Simulation summary

| compound | space group | case | method | remark | result | lab value |
|---|---|---|---|---|---|---|
| ordered Sr$_{0.25}$Ca$_{0.75}$Po | Pm$\bar{3}$m | - | mTASK | - | median optical transition energy E$_{med}$ 6.448 eV | - |
| XeC$_2$O$_4$F$_2$ | C2/m | - | r²SCAN+D3(BJ) | doubtful | hole effective mass m$_h$* harmonically averaged over directions 4.996 m₀ | - |
| GaInY$_2$C$_2$O$_2$ | P3m1 | - | HSE | - | computed bandgap energy 2.3 eV | - |
| ordered Mo$_{0.25}$W$_{0.75}$Te$_2$ | Imm2 | (010) biaxial strain, ε = -1% | r²SCAN+rVV10 | doubtful | hole effective mass m$_h$* harmonically averaged over directions 0.523 m₀ | - |
| GaZnNi$_4$Hf$_2$ | P$\bar{3}$m1 | uniaxial strain ε = +0.8% along [1$\bar{1}$00] | PET-OMat-S (machine-learned potential) | - | strain energy E$_s$ 0.484 meV/atom; axial stress under uniaxial loading (tensile positive) 1.329 GPa | - |
| ZnCdMg$_2$S$_4$ | Cm | Cm configuration | HSE | - | ΔE$_f$ -1.2 eV per atom | - |
| W2Nb3Ni | Pmmm | on the lattice of W2Mo3Ni | r²SCAN | - | average nearest-neighbor distance 2.565 Å; ⟨d⟩ from the Nb site to its 12 NNs 2.834 Å | - |
| C$_{16}$H$_4$Cl$_4$N$_4$ | P$\bar{1}$ | (001) biaxial strain, ε = -0.5% | HSE06+D3(BJ) | - | computed bandgap energy 2.3 eV | - |
| Fe$_3$BaO$_4$ | Cmmm | - | PET-OMat-S (machine-learned potential) | doubtful: it relaxed to a cell whose proportions differ from the given one's by over 8% | arithmetic mean of the Voigt and Reuss shear moduli 22.76 GPa; Hill-averaged Young's modulus 61.77 GPa; ν$_{VRH}$ 0.357; polycrystalline longitudinal sound velocity 4.669 km s⁻¹; transverse sound velocity v$_t$ of the polycrystalline aggregate 2.203 km s⁻¹; elastic-constant Debye temperature T$_D$ 291.0 K | - |
| Ca4Ir2Rh2AlGa | C2 | - | MACE-MPA-0 (machine-learned potential) | - | ΔE$_f$ -0.6 eV per atom | - |
| Ga$_2$Sc | Cmcm | - | MACE-MPA-0 (machine-learned potential) | doubtful: it relaxed to a cell whose proportions differ from the given one's by over 8% | ΔE$_f$ -0.5 eV per atom | - |
| HgPbSeTe | Pmm2 | - | GGA-PBEsol | - | lowest q = 0 optical phonon frequency ν$_{opt}$ (minus sign if imaginary) 11.40 cm⁻¹ | - |
| AuSbAs | P2$_1$3 | at p = 1 GPa | HSE | - | computed bandgap energy 0.0 eV | - |
| C$_8$H$_6$O$_4$S$_2$W | P$\bar{1}$ | - | HSE06+D3 | - | volume 14 Å³/atom | volume 13.60 Å³/atom (100 K, diffraction) |
| LaK$_2$SbTe$_3$S | Pm | - | PET-OMat-S+D3(BJ) (machine-learned potential) | without LO-TO splitting | top zone-centre optical mode 220 cm⁻¹ | - |
| cadmium carbonate (CdCO$_3$) | R$\bar{3}$c | same cell size and shape as ZnCO$_3$ | GGA-PBEsol | without LO-TO splitting | top zone-centre optical mode 1563 cm⁻¹ | - |